First-principles data

Formula, Symmetry, System, observed, Theory, Remark, Result
Pb6C5Ge, P3m1, -, -, r²SCAN+rVV10, -, density of states within about 0.4 eV of the Fermi energy 0.297 states/eV per atom
InB2N2P, Cm, -, -, DFT (PBEsol), -, formation energy -0.18 eV atom⁻¹
beta-FeB, -, "+1.6% biaxial strain in the (001) plane, other dimensions held", "unstrained FeB (beta-FeB type, Pnma): saturation moment per atom = 0.55 μB (4 K, magnetometry)", DFT-LDA, -, magnetization M 0.55 μB per atom
ordered Ta0.2Nb0.8C, R-3m, +3% biaxial strain in the (0001) plane, -, DFT (PBE), -, V/N 11.7 Å3/atom
Pb3ZrTi2O9, Cmmm, at 4.5 GPa, -, r2SCAN meta-GGA, -, longest Pb bond length in the first coordination shell 2.983 Å; (V − V_0)/V_0 -2.457 %
LaCaBi, I4/mmm, on the lattice of SrCaBi, -, DFT (PBEsol), -, density of states within about 0.2 eV of the Fermi energy 0.903 states/eV per atom
TlPb3, Fm-3m, -, -, LAK, -, density of states within about 0.2 eV of the Fermi energy 0.577 states/eV per atom
Ga2AlP2Sb, I-4m2, on the lattice of Ga2AlAs2Sb, -, DFT (PBE), -, nearest-neighbor distance averaged over all atoms 2.524 Å; mean distance d_avg of the 4 nearest atoms from the P site 2.495 Å
B3P2N, -, sheet, -, RPBE, -, conduction band minimum below the vacuum level 3.43 eV
ScSi2NbO8, I-4m2, -, -, RPBE, doubtful: it includes the strain energy of another functional's geometry, formation energy -2.61 eV atom⁻¹
TiSiO4, Cmmm, +3% biaxial strain in the (001) plane, -, GW (G0W0 from PBE), -, calculated band gap 2.89 eV
MnFe4Co2, Fmm2, -, -, MACE-MPA-0 (machine-learned potential), -, lowest ω_opt(Γ) (< 0 if imaginary) 52.04 cm-1
WTi2ZrN4, P2/m, -, -, DFT (PBE), doubtful: it includes the strain energy of another functional's geometry, formation energy -1.24 eV atom⁻¹
ScAgSTe, Pmm2, -, -, DFT (PBEsol), -, formation energy -0.94 eV atom⁻¹
TaGeC2, P63mc, -, -, DFT (PBE), -, single-crystal elastic constant C33 308.0 GPa; single-crystal elastic constant C44 50.93 GPa
ordered Si3.5Ge0.5C3, Cm, at 2 GPa, -, GFN1-xTB (tight binding), -, density of states within about 0.4 eV of the Fermi energy 0.122 states/eV per atom
Cs2TlBiBr6, Fm-3m, -, -, DFT (PBE), -, calculated E_g^dir 1.751 eV
Ba2BiTaO6, Pmm2, +4.5% biaxial strain in the (001) plane, -, DFT (PBE), -, V/N 18.3 Å3/atom
GaAl2As3, P3m1, -, -, GW (G0W0 from PBE), -, calculated band gap 1.72 eV
ordered In0.5Sc0.5N, I-42d, -, -, DFT (PBE), -, electron band mass 0.47 m_e
Ga2PSb, P-4m2, +3% biaxial strain in the (001) plane, -, PET-OMAD-S (machine-learned potential), -, V/N 24.7 Å3/atom
ordered Mg0.25Cd0.25Zn0.5O, Pm, +1.2% uniaxial strain along [010], -, DFT (PBE), -, "E_strained − E_unstrained 0.556 meV per atom; uniaxial stress (+ tensile, − compressive) 1.200 GPa"
VTi3Si2Ge2, Pmmm, -, -, rSCAN, -, density of states within about 0.2 eV of the Fermi energy 0.594 states/eV per atom
Hf2TiWSi8, C222, -, -, DFT (PBE), -, cell parameter a 8.432 Å; lattice constant b 8.725 Å; cell length c 4.892 Å; crystal density 7.506 g/cc; nearest-neighbor distance averaged over all atoms 2.572 Å; minimum first-shell coordination distance d_min of Ti 2.628 Å